r2SCAN+D4 gives V2GeC (P63/mmc) an incompressibility of 201 GPa. As measured, it has a bulk modulus of 165 GPa (MAX phase).
r2SCAN+D4 gives minium (O4Pb3) a cell volume per atom of 18.8 Å^3/atom. In the lab, O4Pb3 (P42/mbc) shows a volume of 18.20 Å³/atom (293 K, diffraction).
HSEsol predicts that Fe2P (P-62m) has a heat of formation of -0.28 eV/atom. Experiment gives it a formation enthalpy of -39 kcal/mol (298 K).
r2SCAN0 gives FeSi-type CrSi a magnetic moment of 0.29 Bohr magnetons per atom.
PBE0 predicts that In4Te3 (Pnnm) has a heat of formation of -0.39 eV/atom. Experiment gives In4Te3 (Pnnm) a formation enthalpy of -235.5 kJ/mol (powder, 298.15 K, bomb calorimetry of the reaction with Te to InTe).
PBEsol predicts that L21 AlCu2Mn has a cell volume per atom of 12.5 Å^3/atom. In the lab, AlCu2Mn (Fm-3m) shows a volume of 13.17 Å³/atom (diffraction).
HSE06 gives OsTe2 (Pa-3) a heat of formation of -0.26 eV/atom.
rVV10 gives R-phase BiFeO3 a μ_spin(Fe) of 3.44 μB. Experiment gives it an ordered moment of 3.7 μB (perovskite, for Fe, neutron diffraction).